DFT results

r2SCAN meta-GGA predicts that GaPt6Ta [P4/mmm] has a unit-cell edge length a of 3.950 Å, a length of lattice vector c of 7.858 Å, a calculated density of 19.25 g/cm3 and an average nearest-neighbor distance of 2.770 Å.

r2SCAN meta-GGA gives Ti3Cu8 [C2/m] a density of electronic states g(E) within roughly 0.4 eV on either side of the Fermi level of 0.597 states/eV per atom, a spin polarisation near the Fermi level of 6.40 % and a max. atomic spin moment ms of 0.462 Bohr magnetons.

Experiment gives SrO (Fm-3m) a Poisson's ratio of 0.21 (cubic, 293 K, polycrystal average from single-crystal data), a longitudinal speed of sound of 5.77 km/s (rock salt, polycrystal), a transverse speed of sound of 3.423 km/s (rock salt, single crystal, 298 K, Hill average from single-crystal constants, ultrasonic pulse) and a Debye temperature of 438.1 K (rock salt, 298 K, from elastic constants, Hill average of single-crystal elastic constants, ultrasonic pulse). DFT-LDA gives rock-salt SrO [Fm-3m] a ν_VRH of 0.245, a polycrystalline P-wave velocity of 5.990 km/s, a polycrystalline transverse sound velocity of 3.480 km/s and an elastic-constant Debye temperature TD of 452.9 K.

DFT (PBEsol) gives Fe2SrBa3Se9 [P3m1] (under 1.5 GPa pressure) (remark: not the ground state) a net magnetization of 0.00 μB per atom.

AM05 predicts that Y2Rh2Co [Immm] (at 15 GPa) has a density of electronic states g(E) within roughly 0.2 eV on either side of the Fermi level of 0.982 states/eV per atom, a spin polarisation near the Fermi level of -46.45 % and a max. atomic spin moment ms of 0.869 Bohr magnetons.

r2SCAN meta-GGA gives Ga3Co4Fe [R-3m] (under biaxial strain of -2% in the (0001) plane) a net magnetization of 0.74 μB per atom.

BEEF-vdW gives Ta3W2 [C2/m] an atomic volume of 17.3 Å³ per atom.

OFR2 predicts that W4Nb5 [I4/mmm] (under biaxial strain of -1% in the (001) plane) has a density of electronic states g(E) within roughly 0.2 eV on either side of the Fermi level of 0.772 states/eV per atom, an energy difference ΔE with respect to the unstrained lattice of 4.421 meV per atom and a mean in-plane stress σ∥ (positive = tensile) of -3.800 GPa.

DFT (PBEsol) gives In3Pt2 [P-3m1] (uniaxial ε_[0001] = -4.5%, ε⊥ = 0) a calculated bandgap energy of 0.00 eV.

DFT (PBEsol) predicts that LuSeH [P-6m2] has a photon energy at which the absorption coefficient reaches 10 μm⁻¹ of 2.867 eV, a reflectance at 589 nm of 31.38 %, an index of refraction at 589 nm of 3.529, a k at 589 nm of 0.239, an index of refraction at 193 nm of 2.003 and a k at 193 nm of 2.441.

DFT (PBEsol) gives HgCsN3O6 [R3] a heat of formation of -0.62 eV atom⁻¹.

DFT (PBEsol) predicts that Be3Hg2Se3Te2 [Cm] (uniaxially strained by -1% along [010]) has an atomic volume of 23.0 Å³ per atom.

MACE-MPA-0+D3(BJ) (machine-learned potential) predicts that LaCa3NP2 [Immm] has an atomic volume of 23.2 Å³ per atom.

r2SCAN meta-GGA predicts that Sc2GeTe [P3m1] (38% unlike-species pairs, P3m1 ordering) has a calculated density of 5.044 g/cm3, an average nearest-neighbor distance of 2.825 Å, a unit-cell edge length a of 4.004 Å and a length of lattice vector c of 27.53 Å.

HSEsol predicts that TiHfSe4 [C2] (remark: doubtful: the cells may differ in a second way, such as a distortion that only some of them made, so their differences needn't come from the stated change) has a calculated bandgap energy of 0.53 eV.

LAK predicts that HfTeSe4 [P2/m] has an electron effective mass m* of 0.20 m_0.

HSE12s gives Cr3W3C2N4 [P3m1] a calculated bandgap energy of 0.00 eV.

optB88-vdW predicts that SnAg4 [C2/m] (+3.6% biaxial (100) strain at constant perpendicular cell length) has a density of electronic states g(E) within roughly 0.2 eV on either side of the Fermi level of 0.290 states/eV per atom.

DFT (PBEsol) gives Cr2Nb3 [I4/mmm] an atomic volume of 14.9 Å³ per atom.

As measured, CrSBr (Pmmn) has an optical gap of 1.37 eV (20 K, exciton resonance from polarised reflectance). HSE06 hybrid DFT predicts that CrSBr [C2/m] has a calculated bandgap energy of 2.14 eV.

HSE06 hybrid DFT gives Cd3Ru2Y [P6/mmm] (under 10 GPa pressure) an atomic volume of 18.5 Å³ per atom.

DFT (PBEsol) predicts that La2RbCsO4 [P-6m2] has an electron effective mass m* of 0.62 m_0.

PET-OMat-S (machine-learned potential) predicts that La2SbSe [Imma] has a shear modulus (VRH average) of 29.76 GPa, an aggregate Young's modulus Y (VRH) of 76.47 GPa, a maximum phonon frequency at Γ (simulation cell) of 159.8 1/cm, a relative energy E_rel (reference: R-3m ordering) of 8.149 meV per atom, a ν_VRH of 0.285 and a polycrystalline P-wave velocity of 3.980 km/s.

DFT (PBEsol) gives LiCdSeH [R-3m] (on the lattice of LiZnSeH) a direction-averaged hole mass mh (harmonic mean) of 0.559 m_0.

HISS gives TiMgCl6 [P-3] a calculated bandgap energy of 3.61 eV.

r²SCAN+D3(BJ) predicts that GeSeS [P-4m2] has a calculated smallest direct gap of 0.730 eV.

DD-RSH-CAM predicts that C4H6N4O3Se2 [P-1] has a calculated smallest direct gap of 6.187 eV.

MACE-MPA-0 (machine-learned potential) gives MnFeCo4Ga2 [P4/mmm] a shear modulus (VRH average) of 92.07 GPa, an aggregate Young's modulus Y (VRH) of 238.2 GPa, an elastic tensor component C11 of 355.1 GPa, an elastic tensor component C12 of 57.67 GPa, an elastic tensor component C13 of 163.2 GPa and an elastic tensor component C33 of 251.4 GPa.

BEEF-vdW predicts that ZnCo6Mn5 [Cmmm] has a density of electronic states g(E) within roughly 0.4 eV on either side of the Fermi level of 0.830 states/eV per atom, a spin polarisation near the Fermi level of 61.29 % and a max. atomic spin moment ms of 2.792 Bohr magnetons.

r2SCAN meta-GGA gives CrNb2Ti2N5 [R3m] a heat of formation of -1.38 eV atom⁻¹.

DFT-LDA predicts that Ge3Si3N8 [R3] (uniaxial ε_[0001] = +3%, ε⊥ = 0) has a calculated smallest direct gap of 2.880 eV.

DFT (PBEsol) predicts that AlGa4P5 [R3m] (under biaxial strain of +0.8% in the (0001) plane) has a direction-averaged hole mass mh (harmonic mean) of 0.247 m_0, an energy difference ΔE with respect to the unstrained lattice of 1.418 meV per atom and a mean in-plane stress σ∥ (positive = tensile) of 1.521 GPa.